DFT results

We ran DFT (PBEsol) on MnFe3Pt2Pd2 (space group Pmmm) and found that its volume per atom is 13.5 Å³ per atom.
When HfZrO4 (space group P-4m2) (+3.6% biaxial strain in the (001) plane) is calculated with DFT (PBE), the lowest q = 0 optical phonon frequency ν_opt (minus sign if imaginary) is -87.29 1/cm.
When Cd2Si2As3Br3 (space group Cm) is calculated with rev-vdW-DF2, the lattice parameter a is 19.69 Å, the b is 3.712 Å, the c is 6.605 Å, the density is 5.184 g/cm³, the ⟨dNN⟩ is 2.611 Å and the ∠(a, c) of the conventional cell is 98.39 °.
When Fe (elemental iron) (space group I4/mmm) (biaxially strained by +1.6% in the (001) plane) is calculated with DFT (LDA), the magnetization M is 0.00 μ_B/atom. Experiment gives Fe (bct, I4/mmm) a saturation moment per atom of 2.2 μB (40 K, 0.8 nm film on MgO(001), Au capped, polarised neutron reflection).
When rock-salt lithium chloride (space group Fm-3m) is calculated with PBE0, the calculated energy gap is 8.71 eV. In experiments on it, the band gap is 9.5 eV (rock-salt, approximate).
We ran DFT (PBEsol) on zinc-blende tin monocarbide (remark: doubtful) and found that its low-frequency dielectric constant is 14.2.
We ran DFT (PBE) on ordered Mg0.4Zn0.6O (space group I-4m2) (at p = 3 GPa) and found that its lattice parameter a is 3.260 Å, its c is 22.61 Å, its density is 4.489 g/cm³, its ⟨dNN⟩ is 1.978 Å, its minimum distance from Mg to its nearest neighbors is 1.969 Å and its maximum first-shell bond length around magnesium is 1.969 Å.
When wurtzite cadmium(II) telluride (space group P63mc) is calculated with HSE06@PBE, the calculated lowest direct band-gap energy E_dir is 1.497 eV. As measured, CdTe (P63mc) has a band gap of 1.47 eV (film, UV-Vis absorption).